At the r2SCAN+U+rVV10 level, CuGeO3 (space group P21/m, No. 11) shows a volume of 11.7 Å³ per atom. Experiment gives CuGeO3 (Pmma) a volume of 11.95 Å³/atom (diffraction).

At the DFT-r2SCAN level, Mg4CdS5 (space group I-4m2) shows a volume of 23.2 Å³ per atom.

At the DFT-HSE06 level, PbO (space group I41/a, No. 88) shows a volume of 25.6 Å³ per atom. Experiment gives PbO (P4/nmm) a volume of 19.68 Å³/atom (77 K, diffraction).

According to DFT-r2SCAN, Fe3MnSiTe2Cl2 (space group P3m1, No. 156) has a volume of 22.0 Å³ per atom.

According to DFT-r2SCAN, AgGdGe28Te6Se24 (space group Pm, No. 6) has a volume of 25.3 Å³ per atom.

According to DFT-r2SCAN, Sc3PdCu (space group P4/nmm) has a volume of 19.0 Å³ per atom.

According to r2SCAN+rVV10, SnBaSeS (space group P21/c, No. 14) has a volume of 29.9 Å³ per atom.

At the r2SCAN+U+rVV10 level, V2Mn23O50 (space group R-3, No. 148) shows a volume of 12.2 Å³ per atom.

According to r2SCAN+rVV10, Al2AsP (space group I-42d, No. 122) has a volume of 21.5 Å³ per atom.

According to r2SCAN+rVV10, Ba2Bi2O5 (space group P21/c) has a volume of 18.3 Å³ per atom.

At the r2SCAN+rVV10 level, W8TaGaSe3S15 (space group P-3m1, No. 164) shows a volume of 20.3 Å³ per atom.

At the r2SCAN+U level, Mn3Ni11O16 (space group C2/m, No. 12) shows a volume of 9.8 Å³ per atom.